DFT results

[r2SCAN] a-InGaZnO4 at a low density of 4.75 g/cm³, O atom (bonded to 1 In, 1 Ga and 2 Zn; 3.18 Å from the defect) at an O vacancy holding one H (charge -1; as H on metal; the missing O was bonded to 1 In, 1 Ga and 2 Zn; nearest metals Zn at 1.7 Å, Ga at 2.0 Å, Zn at 2.3 Å, In at 2.5 Å and Zn at 3.2 Å) (remark: such values missed their lab check; a learned potential made the glass; it may ionize in a larger cell; metals trap two of the electrons, and in HSE06 such forms are almost never as stable as charge +1; the sign means little, as η is near 1): ¹⁷O C_Q = 2.50 MHz, EFG asymmetry parameter η = 0.92
[HSE06] Si-I, Zn–As complex (Zn_Si–As_Si), charge +1, spin 1, about C3v symmetry, nucleus: Si with 4 Si at 2.33 to 2.36 Å, 3.86 Å from the atom with the most spin, mean of 3 alike (remark: the ground state is unsure; probably depends on the cell's size; the isotropic part lacks core polarization): smallest-magnitude principal value of the ²⁹Si hyperfine tensor = 1.32 MHz, intermediate-magnitude principal value of the ²⁹Si hyperfine tensor = 3.43 MHz, largest-magnitude principal value of the ²⁹Si hyperfine tensor = 4.38 MHz
[r2SCAN] amorphous mixed oxide of indium, gallium and zinc in the atomic proportions 1:1:2, 90 O atoms, melt-quench model no. 1, without defects (remark: not checked against measurements; a learned potential made the glass): SD over atoms of the O 1s chemical shift (initial state) = 0.34 eV, minimum initial-state ΔBE(O 1s) referenced to the average BE = -0.84 eV, highest O 1s binding energy shift from the atoms' average in the initial-state approximation = 0.79 eV
[RPBE-D3(0) on r²SCAN+rVV10 geometries] isolated He atom on suspended pristine monolayer h-BN (remark: r2SCAN+rVV10 missed its lab check on the few such cases measured; partly strain, at r2SCAN+rVV10's lattice constant): ΔE_TS for permeation (vs. free gas) = 9.14 eV, activation energy for permeation from the physisorbed state = 9.17 eV
[ωB97X-D3(BJ)] gas-phase reaction HfI4 + cyclo[OSiH2OSiH2] → Hf(OSiH2OSiH2I)I3, second reactant: a molecular model of a siloxane ring of two Si; surface modeled: silica: R_Hf–I (reacting bond in reactant 1) = 2.64 Å, Mayer bond order (MBO) of the reactive Hf–I bond in the first reactant = 1.26, Hirshfeld stockholder charge of the first reactant's hafnium atom = 0.39 e, Si–O bond length (reacting bond, second reactant) = 1.68 Å, Mayer's bond order for the reacting silicon-oxygen bond in the second-listed reactant = 1.06, q_Hirshfeld(Si) at the reaction site in reactant 2 = 0.5 e
[optB88-vdW//rev-vdW-DF2] reaction Ir(EtCp)(chd)* → Ir(cyclo[C(CHCH3)CHCHCHCH])(chd)* + H* on Ir(111), chd: 1,3-cyclohexadiene (remark: this method puts whole depositions too far uphill): reaction energy relative to isolated adsorbed species, without coadsorbate interactions = -2.77 eV
[LAK + Landauer transport] F at the Σ19 (116)[1-10] symmetric tilt grain boundary in bcc Mo, interstitial, 1.63 solute atoms per nm² (remark: the same calculation in r2SCAN missed its lab check on pure metals' clean boundaries; may not be converged): impurity-induced excess boundary resistance (resistance × area) = 0.132 fΩ m², areal resistance = 1.03 fΩ m², average probability of electron reflection = 55.0 %, ballistic Landauer conductance per unit area = 0.5351 ×10¹⁵ S/m²
[ωB97M-V//ωB97X-D3(BJ)] gas-phase dissociation HCOF⁻ → FCO⁻ (much stretched) + H (remark: not checked against measurements; the ion is at best metastable): ΔE of dissociation at 0 K = 1.30 eV
[r²SCAN ΔSCF on r²SCAN+rVV10 geometries] a-SiO2 (4.1 OH/nm²), C atom (in a molecule with no bond to the surface; bonded to O and W; one of 6 alike) of intact adsorbed W(CO)6, θ = 0.69 nm⁻² (remark: its lab check passed, but had no case like this; one small patch, and a learned potential made the glass; the surface is metastable, as it has a lower form): C 1s XPS binding energy referred to the vacuum level of the surface before adsorption and calibrated to a single measured peak = 292.77 eV
[r2SCAN] interstitial H near the interface of amorphous Al2O3 on β-Ga2O3(-201), 0.0 Å into the β-Ga2O3 from interface 2, bonded to 1 O at charge +1, bonded to 1 Ga at charge -1, Fermi level at the VBM of β-Ga2O3, against H2 molecules (remark: one site in one model; not checked against measurements): formation energy for a defect charge of +1 = -2.61 eV
[HSE06 on r²SCAN geometries] amorphous In-Ga-Zn oxide (In:Ga:Zn = 1:3:6), O atom (bonded to 1 In, 1 Ga and 2 Zn; 2.71 Å from the defect) at an O vacancy (charge +2; the missing O was bonded to 1 In and 2 Zn; nearest metals In at 2.1 Å, Zn at 2.3 Å, Zn at 3.0 Å, Ga at 3.3 Å and Zn at 3.4 Å) (remark: such values missed their lab check; a learned potential made the glass; the sign means little, as η is near 1): ¹⁷O C_Q = -2.29 MHz
[r2SCAN] Σ83 (735)[11-2] symmetric tilt grain boundary in CsCl-type IrAl: largest cavity radius, center to nearest nucleus = 2.16 Å
[PBEsol ΔSCF on HSE06 geometries] a-HfO2-coated a-Al2O3, Al atom (bonded to 4 O at 1.75 to 1.80 Å; 1.6 Å from the defect's centre; 0.9 Å into the amorphous Al2O3 from the interface) at an O vacancy (charge +2; 1.0 Å into the amorphous Al2O3 from the interface) in a stack (remark: atoms' shifts narrowly missed their lab check; one small model of the interface; includes a wider rearrangement of the stack; the frozen core made Al's shifts 12% off in test molecules): XPS binding-energy shift of Al 2p from the same atom's defect-free value = 0.66 eV, initial-state term of ΔE_B(Al 2p) relative to the same atom in the defect-free model = 0.68 eV, Al 2p ΔBE, final-state part (with defect minus without, same atom) = -0.02 eV
[HSE06] beta-Si3N4 [P63/m], P–P complex (P_Si–P_Si), charge -1, spin 1/2, about C1 symmetry, nucleus: Si with 4 N at 1.73 to 1.75 Å, 2.88 Å from the atom with the most spin (remark: this charge is never the stable one): net unpaired spin inside the atomic Voronoi polyhedron = 0.016 electrons, s-projected spin magnetization within the atom's PAW sphere = 0.003 electrons, p-orbital spin population in the atom's PAW sphere = 0.005 electrons, d-orbital spin population in the atom's PAW sphere = 0.003 electrons
[HSE06] tetragonal perovskite BaTiO3, O-site H (H_O), 1b site, CN = 2 (Ti), d_avg = 2.05 Å (remark: the perfect host is probably unstable at 0 K; this method missed its lab check on levels): full width at half maximum of the emission band at 300 K for hole capture at charge 0 = 0.71 eV
[ωB97M(2)//ωB97M-V] the gas-phase reaction WO2(OtBu)2 → WO2(OH)(OtBu) + Me2C=CH2 (remark: not checked against measurements): single-step enthalpy barrier at 298 K = 182.3 kJ mol⁻¹
[HSE06-D3(BJ)//r²SCAN+rVV10] a-Ta2O5 (4.7 OH/nm²), reaction O-H* + MoO2Cl2 → O-MoO2Cl* + HCl at a full inhibitor layer of trimethoxy(propyl)silane (bound by Si(nPr)(OMe)3 + H* → SiC5H13O2* + CH4O; 1.6 per nm²), less one molecule per cell,, 1.27 nm² of surface per supercell (remark: not checked against measurements; an unconfirmed saddle; one patch of a glass that a learned potential made; the slab has a lower form): ΔE_TS (vs. separated reactants) = -0.56 eV, activation barrier from the adsorbed state = 0.76 eV, shift of the transition-state energy by the inhibitor, inhibited less uninhibited surface, each at its best site = 0.82 eV
[LAK] t-PtBi2, r²SCAN geometry (remark: without dispersion, so weakly bound layers or chains may lie too far apart): ρλ along the a axis at constant λ = 31.2 ×10⁻¹⁶ Ω m², ρλ along the c axis at constant λ = 25.3 ×10⁻¹⁶ Ω m², resistivity × mean free path (constant MFP, based on direction-averaged conductivity) = 28.9 ×10⁻¹⁶ Ω m²
[rev-vdW-DF2//r²SCAN+rVV10] m-HfO2(-111) surface with mixed hydroxylation, 2.3 bridging and 2.3 terminal OH per nm², reaction Mo(CO)6 → Mo(CO)5* + CO (neutral ligand's displacement), slab model with a 1.31 nm² lateral cell (remark: not checked against measurements; the barrier may be largely the molecule's release from another site): relative energy of the transition state (zero = separated reactants) = 0.53 eV, activation energy of the reverse reaction starting from the adsorbed products = 0.65 eV
[r2SCAN] C [Fd-3m]: unit cell dimension a = 3.558 Å [expt.: a = 3.57 Å (diamond)]
[PBEsol] Cu [Fm-3m], close-packed ledge of type A, with a fourfold microfacet, on (111)-oriented surfaces, 7-fold coordinated Cu atom (neighbors within 3.03 Å) on the stepped (223) surface with 10.2 Å wide terraces and unreconstructed single-layer steps: displacement Δz from the ideal bulk site along the outward normal of the vicinal surface = -0.13 Å, average bond length change relative to bulk = -1.8 %, mean energy of the filled d states (E_F set to zero) = -2.41 eV
[r²SCAN-D4//ωB97X-D3(BJ)] the gas-phase dissociation ZrF3Cl → ZrF3 + Cl (remark: not checked against measurements): D_0 = 5.12 eV
[PBEsol on r²SCAN geometries] Mo interstitial in a-Zr2Al2O7, ensemble mean over amorphous models, lowest-energy site in each (remark: not checked against measurements; a learned potential made the glass): charge-state transition level (6+/5+) referenced to the VBM = 0.49 eV, charge-state transition level (5+/4+) referenced to the VBM = 1.08 eV, charge-state transition level (4+/3+) referenced to the VBM = 1.81 eV, charge-state transition level (3+/2+) referenced to the VBM = 2.21 eV, charge-state transition level (2+/+) referenced to the VBM = 2.59 eV, charge-state transition level (+/0) referenced to the VBM = 2.81 eV
[r2SCAN] an O vacancy in amorphous In-Ga-Zn oxide (In:Ga:Zn = 1:2:1), 171-atom sample no. 5 (remark: a learned potential made the glass; not checked against measurements; corrected for the glass's own relaxation): activation energy for long-range migration out of the deepest trap site, charge +2 = 1.54 eV